{"formula": "hexagonal KAs4O6Br", "sg": "P6/mmm", "xc": "PBEsol", "remark": "without LO-TO splitting", "ω_max(Γ) [cm^-1]": 786}
{"formula": "tetragonal Al3NAs2", "sg": "I-4m2", "xc": "PET-OMAD-S (machine-learned potential)", "remark": "without LO-TO splitting", "ω_max(Γ) [cm^-1]": 479}
{"formula": "trigonal Mg3Sb2", "case": "+1.5% biaxial strain in the (0001) plane", "xc": "PBEsol", "remark": "without LO-TO splitting", "ω_max(Γ) [cm^-1]": 239}
{"formula": "ZnSe", "case": "-1.5% biaxial strain in the (001) plane", "measured": "unstrained ZnSe (zinc blende, F-43m): highest zone-centre phonon 205 cm⁻¹ (powder, 300 K, Raman scattering)", "xc": "PBEsol", "remark": "without LO-TO splitting", "ω_max(Γ) [cm^-1]": 215}
{"formula": "cubic SrCl2", "xc": "PBEsol", "remark": "without LO-TO splitting", "ω_max(Γ) [cm^-1]": 180}
{"formula": "TiAl3-type InPd3", "sg": "I4/mmm", "xc": "PBEsol", "remark": "without LO-TO splitting", "ω_max(Γ) [cm^-1]": 207}
{"formula": "InB2N2P", "sg": "I-4m2", "xc": "MACE-MPA-0 (machine-learned potential)", "remark": "doubtful: it relaxed to a cell whose proportions differ from the given one's by over 8%; without LO-TO splitting", "ω_max(Γ) [cm^-1]": 653}
{"formula": "InI", "sg": "Cmcm", "xc": "PBEsol", "remark": "without LO-TO splitting", "ω_max(Γ) [cm^-1]": 88}
{"formula": "tetragonal TaCo2Ag", "sg": "P4/mmm", "xc": "MACE-MPA-0 (machine-learned potential)", "remark": "without LO-TO splitting", "ω_max(Γ) [cm^-1]": 237}
{"formula": "tetragonal LiGaS2", "sg": "I-42d", "xc": "PET-OMAD-S (machine-learned potential)", "remark": "without LO-TO splitting", "ω_max(Γ) [cm^-1]": 384}
{"formula": "antifluorite Mg2Ge", "xc": "PBEsol", "remark": "without LO-TO splitting", "ω_max(Γ) [cm^-1]": 254}
{"formula": "GaAl2PAs2", "sg": "I-4m2", "xc": "PBEsol", "remark": "without LO-TO splitting", "ω_max(Γ) [cm^-1]": 413}
{"formula": "orthorhombic CsO", "sg": "Immm", "case": "+2.4% biaxial strain in the (001) plane", "measured": "unstrained CsO (Immm): highest zone-centre phonon 742 cm⁻¹ (by Raman scattering)", "xc": "PBEsol", "remark": "without LO-TO splitting", "ω_max(Γ) [cm^-1]": 830}
{"formula": "Ti2NbC2N", "sg": "I4mm", "xc": "PET-OMat-S (machine-learned potential)", "remark": "without LO-TO splitting", "ω_max(Γ) [cm^-1]": 643}
{"formula": "B19 MoIr", "sg": "Pmma", "xc": "PBEsol", "remark": "without LO-TO splitting", "ω_max(Γ) [cm^-1]": 227}
{"formula": "wurtzite MgS", "measured": "MgS (Fm-3m): highest zone-centre phonon 240 cm⁻¹ (infrared spectroscopy)", "xc": "PBEsol", "remark": "without LO-TO splitting", "ω_max(Γ) [cm^-1]": 339}
{"formula": "trigonal Hf2TiC3", "sg": "P-3m1", "xc": "PBEsol", "remark": "without LO-TO splitting", "ω_max(Γ) [cm^-1]": 686}
{"formula": "cubic Li2PtAl", "sg": "F-43m", "xc": "optB88-vdW", "remark": "without LO-TO splitting", "ω_max(Γ) [cm^-1]": 440}
{"formula": "α-LiAlO2", "sg": "R-3m", "case": "-3% uniaxial strain along [0001]", "xc": "rigid-ion Morse (force field)", "remark": "without LO-TO splitting", "ω_max(Γ) [cm^-1]": 868}
{"formula": "cubic ZrB", "xc": "PBEsol", "remark": "without LO-TO splitting", "ω_max(Γ) [cm^-1]": 448}
{"formula": "β-Sn", "sg": "I41/amd", "case": "+2.4% biaxial strain in the (001) plane", "measured": "unstrained Sn (β-Sn, I41/amd): highest zone-centre phonon 132.5 cm⁻¹ (Γ5 mode, neutron scattering)", "xc": "PBEsol", "remark": "without LO-TO splitting", "ω_max(Γ) [cm^-1]": 116}
{"formula": "rock-salt TaC", "case": "at 15 GPa", "xc": "PBE", "remark": "without LO-TO splitting", "ω_max(Γ) [cm^-1]": 592}
{"formula": "tetragonal Hf2Ge", "sg": "I4/mcm", "xc": "PET-OMAD-S (machine-learned potential)", "remark": "without LO-TO splitting", "ω_max(Γ) [cm^-1]": 227}
{"formula": "CuAu-ordered GaAlAs2", "sg": "P-4m2", "xc": "PBEsol", "remark": "without LO-TO splitting", "ω_max(Γ) [cm^-1]": 368}